First-principles data

Crystal  Symmetry  Case  Functional  Remark  Result  measured
tetragonal Cr₂TeO₆  No. 136  -  MACE-MPA-0 (machine-learned potential)  not the ground state  V/N 10.8 Å³ per atom  volume = 10.35 Å³/atom (diffraction)
monoclinic Hf₂WTiO₈  No. 6  (001) in-plane biaxial strain of -2.4%, no out-of-plane cell relaxation  r2SCAN meta-GGA  -  density of electronic states g(E) within roughly 0.4 eV on either side of the Fermi level 0.255 states/eV per atom; spin polarisation of the electronic states near the Fermi level 58.62 %; highest spin moment of any atom 0.891 μ_B  -
cubic Sn₃PbSeS₃  No. 221  -  SevenNet-l3i5 (machine-learned potential)  -  V/N 26.1 Å³ per atom  -
hexagonal Ta₄NbVN₆  No. 174  -  DFT-LDA  -  density of electronic states g(E) within roughly 0.4 eV on either side of the Fermi level 0.208 states/eV per atom  -